Computed values

Crystal; Space group; System; measured; Functional; Remark; Result
trigonal In2PSb (11-20); P3m1; 6.6 Å slab; -; PET-OMAD-S (machine-learned potential); -; surface formation energy 0.4 J/m2
hcp Tc (10-10); -; 9.4 Å slab; -; DFT (PBE); -; mean density of states in a window of roughly ±0.2 eV centred on EF 1.045 states/eV per atom
InS; -; P substituting for S in a sheet, 25% P; -; DFT (PBEsol); doubtful; "total spin magnetic moment of the cell 0.361 Bohr magnetons; largest single-site spin moment (m_max) 0.067 Bohr magnetons"
trigonal AuCuSb2 (10-10); P-3m1; 3.8 Å slab; -; DFT (PBE); -; "average distance from each atom to its closest neighbor 2.667 Å; slab thickness d between the centres of the outermost atoms 1.927 Å; min. internuclear distance 2.664 Å"
orthorhombic WRuO4 (010); Cmmm; 13.7 Å slab; -; DFT (PBE); doubtful: it includes the strain energy of another functional's geometry; surface formation energy 1.0 J/m2
SnSi4C5; Cm; -; -; GFN1-xTB (tight binding); -; cell volume per atom 12 Å^3/atom
Sc4AlN5; C2/m; neutral N interstitial, 30-atom cell, from the pure elements; -; MACE-MPA-0 (machine-learned potential); -; defect formation enthalpy ΔHf 3.1 eV
orthorhombic BaTiO3; Amm2; neutral V(Ba) defect, 30-atom simulation cell, +2.4% equibiaxial strain parallel to (001); -; DFT-LDA; -; "mean outward displacement of first-shell atoms from the defect site 0.049 Å; largest displacement of a host atom 0.073 Å"
SrAl2Si2; P-3m1; (10-11) surface, 6.5 Å film; -; DFT (PBEsol); -; "average distance from each atom to its closest neighbor 2.582 Å; slab thickness d between the centres of the outermost atoms 4.330 Å; min. internuclear distance 2.397 Å"
Ta2O5; Cmmm; (010) surface, 19.5 Å film; Ta2O5 (phase not stated): electron affinity = 3.3 eV; DFT (PBE); -; EA 4.7 eV
NiAs-type MgTe; P63/mmc; (10-10) surface, 11.0 Å film; -; DFT (PBE); -; EA 4.3 eV
β-brass (CuZn); Pm-3m; Nb substituting for Zn, 1 in 16; -; DFT (PBEsol); -; mean density of states in a window of roughly ±0.4 eV centred on EF 0.381 states/eV per atom
GeSb2S2Te2; -; neutral S(Te) defect (next to 3 Sb) in a sheet, 28-site supercell; -; HSE06@PBE; -; calculated energy gap between occupied and unoccupied states 0.058 eV
trigonal GaAlB2N4 (11-20); P3m1; 7.2 Å slab; -; PBE0@PBE; -; IP 6.3 eV
orthorhombic HfPtSi (010); Pnma; 3.9 Å slab; -; DFT (PBEsol); -; surface formation energy 2.3 J/m2
KAg2PS4; I222; -; KAg2PS4 (I-42m): volume = 22.56 Å³/atom (diffraction); DFT (PBE); -; cell volume per atom 23 Å^3/atom